[DFT-PBE] Sn3GeS8, two-dimensional crystal, uniaxial Δa/a0 = +3%, with a the shortest lattice vector: energy difference ΔE with respect to the unstrained lattice = 6.649 meV/atom, σ2D (uniaxial, tensile positive) = 1.755 N/m
[DFT-PBEsol] TiIr3O8 in C2/m, at 10 GPa: distance from Ir to its farthest first-shell neighbor = 1.991 Å, relative volume change = -3.348 %
[DFT-PBE] Li2TaNbO6 in R-3, (0001)-plane biaxial strain: -1%: me* = 0.64 m_0
[GW (G0W0 from PBE)] wurtzite GaP: theoretical smallest direct gap = 2.162 eV; vs measured: GaP (P63mc): band gap = 2.19 eV (nanostructure, film, 10 K, photoluminescence excitation)
[MACE-MPA-0 (machine-learned potential)] Ag3NbS4 in P-43m: modulus of rigidity (Hill average) = 10.92 GPa, polycrystalline Young's modulus (Hill) = 28.15 GPa, C11 = 47.19 GPa, C12 = 9.67 GPa, C44 = 7.48 GPa, ν_VRH = 0.288
[DFT-r2SCAN] Ca2ZnN2 in I4/mmm: εs = 14.1
[PBE+D3(BJ)] SnMgO2 in P21/m: D_calc = 4.606 g/cm^3, average nearest-neighbor distance = 2.041 Å, cell length a = 4.934 Å, length of lattice vector b = 3.516 Å, c = 7.435 Å, lattice angle β of the conventional cell = 101.9 deg
[DFT-PBE] GeSi4C5 in Cm, +4.5% (100) biaxial strain, out-of-plane dimension fixed: theoretical VBM–CBM gap = 0.00 eV
[PET-MAD-S 1.6 (machine-learned potential)] WTiO4 in Cmmm: minimum optical phonon frequency ω_min at the Γ point (imaginary modes negative) = 107.7 cm^-1
[DFT (LDA)] InGaSe2 in P-3m1 (remark: without LO-TO splitting): ω_max(Γ) = 276 cm^-1
[PET-OMAD-S (machine-learned potential)] V4InC3 in P63/mmc, +4.5% biaxial strain in the (0001) plane: cell volume per atom = 11.4 Å³ per atom
[mBJ] PbSe2O5 in P21/c: hole eff. mass (directional harmonic avg.) = 1.601 m_0
[PBE+D3(BJ)] chalcopyrite CuAlTe2: formation enthalpy = -0.25 eV atom⁻¹
[DFT-PBEsol] ZrS2 in Pca21: me* = 0.82 m_0
[DFT-PBEsol] Li3Al2Bi2 in C2/m, +1% biaxial strain in the (010) plane: electronic DOS in a window of about ±0.2 eV centered on the Fermi energy = 0.231 states/eV per atom, energy difference ΔE with respect to the unstrained lattice = 1.119 meV/atom, mean in-plane normal stress in the tension-positive convention = 0.842 GPa
[HSE06@PBE] hexagonal Y2O3 in P-3m1: theoretical smallest direct gap = 6.077 eV; vs measured: Y2O3 (Ia-3): band gap = 5.6 eV (approximate value)